DFT (r2SCAN) gives Sr6Mn2Fe2O13 (Cmmm) a bulk modulus of 135 GPa.

DFT (r2SCAN) predicts that the (1 0 $\bar{1}$) face of PdIrO$_4$ (palladium iridium oxide) (P2/m, No. 10) (slab: large) has an adsorption energy of OH by r2SCAN of 0.86 eV.

DFT (r2SCAN) predicts that the (110) surface of BaNb2O6 (Pbam) has a surface energy of 0.9 J/m2.

DFT (r2SCAN) predicts that Ca$_5$CdF$_6$O$_6$W (P1, No. 1) has a hole self-trapping energy of 1.12 eV and a depth of the self-trapped hole's level of 2.60 eV.

G0W0@r2SCAN (with r2SCAN's spin-orbit coupling added) gives GaS$_6$Sb$_3$ (P2$_1$/m, No. 11) a calculated least direct gap by G0W0 with spin-orbit coupling of 1.91 eV and a calculated excess of the least direct gap over the band gap by G0W0 with spin-orbit coupling of 0.03 eV.

hybrid DFT (HSE06) gives InTaF$_6$ (indium tantalum fluoride) (P2/c, No. 13) a calculated band gap of 4.6 eV.

r2SCAN+rVV10, against HSE06's band edges gives the point defect Sn$_{Sb}$ in Cs$_4$S$_3$Sb$_4$Se$_4$Te (P$\bar{1}$, No. 2) a defect's acceptor level, above the valence-band top of 0.92 eV and a defect's deepest level, from the nearer band edge of 0.92 eV.

r2SCAN+rVV10 gives SrSnSe$_2$ (strontium tin selenide) (C2/m, No. 12) an energy of formation of -1.4 eV/atom.

hybrid DFT (HSE06) gives AsIZn$_2$ (Pna2$_1$, No. 33) a calculated band gap of 2.3 eV.

DFT (r2SCAN) predicts that the point defect O$_{i}$ in Hf-Mn-Ru compound Hf$_6$MnRu$_5$ (Immm, No. 71) has a binding energy of one added O atom of 3.33 eV, a volume that one added O atom takes up of 5.6 Å³ and a change of the cell's net moment with one O atom added of 0.00 μB.

DFT (r2SCAN) predicts that Y4MgAs4Te (I4/mmm) has a volume of 25 Å³/atom.

DFT (r2SCAN) gives Ir9HgSn8Sb2 (P-3m1) an energy of formation of -0.2 eV/atom.

r2SCAN+rVV10 predicts that CaCdGe$_2$N$_4$ (Pc, No. 7) has a shear modulus of 63 GPa and a Young's modulus of 165 GPa.

DFT (r2SCAN) predicts that the point defect H$_{i}$ in HoRh$_2$P$_2$ (holmium rhodium phosphide) (P4/nmm, No. 129) (remark: 4f moments left out) has a binding energy of one added H atom of -0.74 eV, a volume that one added H atom takes up of 2.5 Å³ and a change of the cell's net moment with one H atom added of 0.00 μB.

a learned potential, in random cells that it relaxed and DFT didn't predicts that K$_6$Nb$_5$V$_5$O$_{28}$ (potassium niobium vanadium oxide) (Cm, No. 8) (pair: Nb V) has an ordering energy by a learned potential, in cells that it relaxed and DFT didn't of 41 meV per atom.

DFT (PBEsol) predicts that the Hf-Zr-Pd compound HfZrPd (P4/nmm, No. 129) has a volume of 19 Å³/atom.

DFT (r2SCAN) gives Al$_{16}$Co$_9$GaInRu$_9$ (Pmmm, No. 47) a density of 7.53 g/cm³, an energy above competing phases of 30 meV/atom, a cohesive energy of 5.07 eV/atom and a states at Fermi level of 0.28 per eV per atom.

r2SCAN+U gives Mg8CdMo15O32 (Cm) a density of 5.52 g/cm³ and an energy above competing phases of 8 meV/atom.

DFT (r2SCAN) gives DyRh2B2(001) surface (I4/mmm) (remark: on the Dy side of (001), nearest to B and Dy) an energy of CH4's fragments side by side in r2SCAN of -0.53 eV.

r2SCAN+U gives Li2NiCoO4 (P-1) a largest atomic moment of 0.96 μB, a magnetisation of 0.00 T and a lead of parallel spins over the best other order of -5.3 meV per magnetic atom.

r2SCANh predicts that MoN$_{32}$Si$_{15}$Zn$_{16}$ (P1, No. 1) has an energy of formation of -0.9 eV/atom.

r2SCAN+D4 gives Bi4AuTe3 (R-3m) an energy above competing phases of 19 meV/atom and a states at Fermi level of 0.29 per eV per atom.

DFT (r2SCAN) gives Sc5Ge2S3 (Cmmm) a density of 4.23 g/cm³, an energy above competing phases of 51 meV/atom, a cohesive energy of 5.30 eV/atom and a states at Fermi level of 0.45 per eV per atom.

hybrid DFT (HSE06) gives α-O$_6$P$_2$Zn a net moment of 0.0 μB/atom.

DFT (r2SCAN) predicts that LaSc18Hf5N24 (I4/mmm) has a surface energy of the lowest termination of the easiest face of 0.89 J/m² and a work function of the lowest termination of the easiest face of 1.30 eV.

r2SCAN+U predicts that F$_2$La$_2$NiO$_3$ (Cccm, No. 66) has a volume of 13 Å³/atom.

DFT (r2SCAN) gives Mg3N2 (Pbcn) (no spin) a volume of 12 Å³/atom.

hybrid DFT (HSE06) predicts that CsTaN2 (I-42d) has a calculated band gap of 3.2 eV. As measured, CsTaN2 (Fd-3m) has a band gap of 2.2 eV (powder, diffuse reflectance).

DFT (r2SCAN) gives the (2 1 0) face of Ba$_2$CaMoO$_6$ (barium calcium molybdenum oxide) (Fm$\bar{3}$m, No. 225) a surface energy of 1.0 J/m2.

band alignment (HSE06, as a correction to r2SCAN) gives the (010) surface of CaYMgTaO6 (Pc) (against: SiC) (remark: about 0.4 eV more on a face of like energy) a barrier for holes from cubic SiC by HSE06 of 1.18 eV and a limiting barrier from cubic SiC by HSE06 at the most stable face of 1.18 eV.

DFT (r2SCAN) gives Li$_3$Ge (lithium germanide) (Fm$\bar{3}$m, No. 225) a density of 2.60 g/cm³, an energy above competing phases of 31 meV/atom, a cohesive energy of 2.50 eV/atom and a states at Fermi level of 0.32 per eV per atom.

r2SCAN, without spin-orbit coupling, over all directions gives CaO$_3$Si (I4/mcm, No. 140) a mean electron mass of 0.43 m_e.